With r²SCAN, we obtain for Cu2ZnSnS4 (I-42m) an isotropic shear modulus μ (Hill approximation) of 31.88 GPa, a Hill-averaged Young's modulus of 84.09 GPa, an elastic constant C$_{11}$ of 102.8 GPa, an elastic constant C$_{12}$ of 66.33 GPa, an elastic constant C$_{13}$ of 63.86 GPa and an elastic constant C$_{33}$ of 103.4 GPa.
Calculations on the (10$\bar{1}$1) facet of Al$_4$HfZr$_2$C$_6$ (aluminum hafnium zirconium carbide) (R$\bar{3}$m, rhombohedral) (8.6 Å thick film) with r2SCAN+SOC (remark: doubtful: it includes the strain energy of another functional's geometry) yield a surface energy per unit area of 2.79 J/m^2.
When CdVO3 (Pnma) is measured, the net moment is 0.2 μB/atom (roughly, at 2 K, by SQUID magnetometry, on a polycrystal). Calculations on CdVO3 (Pnma) with PBEsol+SOC yield a magnetization M of 0.20 Bohr magnetons per atom.
Calculations on a substitutional gold impurity at the silver site (14-fold site) in LaAg$_8$Cu$_4$ intermetallic (C2/m, monoclinic) (site fraction 1/16) with PET-MAD-S 1.6 (machine-learned potential) yield a substitutional energy of -0.37 eV.
Calculations on Ta substituting for W in WIr3 (Pm-3m) (1 in 8) with r²SCAN yield a substitutional energy of -1.93 eV.
Calculations on Zn substituting for Au in HfAuIn (Cmcm) (1 in 10) with r²SCAN yield a cell length a of 3.438 Å, a cell length b of 22.01 Å, a unit-cell parameter c of 3.410 Å, an average bond length at the dopant site (8 nearest neighbors) of 2.936 Å and a relative change in volume per atom of -0.166 %.
Calculations on the (10-10) surface of TiIrP (P-62m) (5.4 Å film) with PET-OMat-S (machine-learned potential) yield a surface energy per unit area of 2.06 J/m^2.
Calculations on SrMgSe$_2$ (strontium magnesium selenide) (R$\bar{3}$m, rhombohedral) with PBEsol+D3 yield an E$_f$ of -1.78 eV/atom.
With r2SCAN-L, we obtain for a neutral titanium antisite on the nickel site in TiNiGe (titanium nickel germanide) (P4/nmm, tetragonal) (24 atoms per supercell) a DOS near E$_F$ (about ±0.4 eV) of 0.646 states/eV per atom.
With HSE06, we obtain for a substitutional chlorine impurity at the oxygen site (site 1 of 2) in Mg$_2$FeTaO$_6$ (magnesium iron tantalum oxide) (R3, rhombohedral) (Cl doping level: 16.7%) (remark: not the ground state; doubtful) a calculated maximum gap around the Fermi energy of 3.530 eV.
With MACE-MPA-0 (machine-learned potential), we obtain for a substitutional cobalt impurity at the titanium site in TiAu$_4$ intermetallic (C2/m, monoclinic) (site fraction 1/6) a substitutional energy of 2.30 eV.
With PBEsol, we obtain for a neutral palladium antisite on the aluminum site (8-fold site) in Pd$_5$CuAl$_6$ intermetallic (P2/m, monoclinic) (24 atoms per supercell) a DOS near E$_F$ (about ±0.4 eV) of 0.304 states/eV per atom.